Computed values

With DFT-PBE, we obtain for monoclinic sodium silicide (C2/c) ((001)-plane biaxial strain: +2.4%) a calculated lowest direct bandgap of 1.201 eV.

Calculations on rhombohedral MoSeTe (R3m) (strained +4.5% in shear between [1-100] and [11-20]) with PET-OMat-S+D3(BJ) (machine-learned potential) yield a lowest optical-branch frequency at the BZ center (negative for an imaginary mode) of 136.2 cm⁻¹.

With WC, we obtain for orthorhombic chromium(II) chloride (Pnn2) a magnetization M of 0.00 μ_B/atom.

Calculations on Tm6Ni2Ga (Immm) with DFT-PBE yield a volume of 23.4 Å³ per atom.

With DFT (LDA), we obtain for tetragonal Cu2PbPAs (P4mm) (pressure: 8 GPa) an average DOS within approximately ±0.2 eV of the Fermi level of 0.324 states/eV per atom.

Calculations on cubic LiAg7 (Fm-3m) with DFT-PBEsol yield an average DOS within approximately ±0.2 eV of the Fermi level of 0.273 states/eV per atom, a Hill shear modulus of 35.47 GPa, an isotropic Young's modulus in the Voigt–Reuss–Hill (VRH) scheme of 95.21 GPa, an elastic stiffness coefficient c11 of 122.2 GPa, an elastic stiffness coefficient c12 of 89.68 GPa and an elastic stiffness coefficient c44 of 59.39 GPa.

With DFT-PBEsol, we obtain for rhombohedral Re4As6S3 (R3m) (+2% axial strain along [11-20] at fixed cross-section) a strain energy of 3.903 meV/atom and a uniaxial normal stress (compression negative) of 3.530 GPa.

With DFT-PBE, we obtain for rhombohedral CdHgAsI (R3m) ((11-20)-plane biaxial strain: +1.5%) a volume of 36.0 Å³ per atom.

Calculations on rhombohedral InGaO3 (R-3) ((0001)-plane biaxial strain: +2%) with PBE+D3(BJ) yield a volume of 11.8 Å³ per atom. Experimentally, unstrained InGaO3 (P63/mmc) has a volume of 11.42 Å³/atom (diffraction).

Calculations on trigonal ordered In0.5Al0.5N (P3m1) with r²SCAN+D3(BJ) yield a lowest optical-branch frequency at the BZ center (negative for an imaginary mode) of 150.3 cm⁻¹, an average electronic part of the relative permittivity of 5.573 and a n∞ (orientational average) of 2.361.

With DFT-PBEsol, we obtain for monoclinic Zr2CN (C2/c) a mass per unit volume of 7.040 g/cm3, a mean NN distance of 2.299 angstrom, a cell length a of 6.520 angstrom, a b lattice parameter of 13.05 angstrom, a unit-cell edge length c of 5.656 angstrom and a conventional-cell β of 125.2 °.

Calculations on trigonal Ga2BAs3 (P3m1) ((0001)-plane biaxial strain: -1%) with DFT-r2SCAN yield a volume of 19.5 Å³ per atom.

With HSE06@PBE, we obtain for orthorhombic ordered Hf0.75Zr0.25O2 (Pmm2) ((100)-plane biaxial strain: -0.8%) a calculated band gap of 6.36 eV.

With rev-vdW-DF2, we obtain for hexagonal AlC (P63/mmc) a lowest optical-branch frequency at the BZ center (negative for an imaginary mode) of 139.9 cm⁻¹.

With SevenNet-0 (machine-learned potential), we obtain for trigonal NiZnInAs (P3m1) a volume of 17.9 Å³ per atom.

Calculations on orthorhombic Cu2HgSiTe4 (Ama2) with DFT-r2SCAN yield a calculated band gap of 0.30 eV.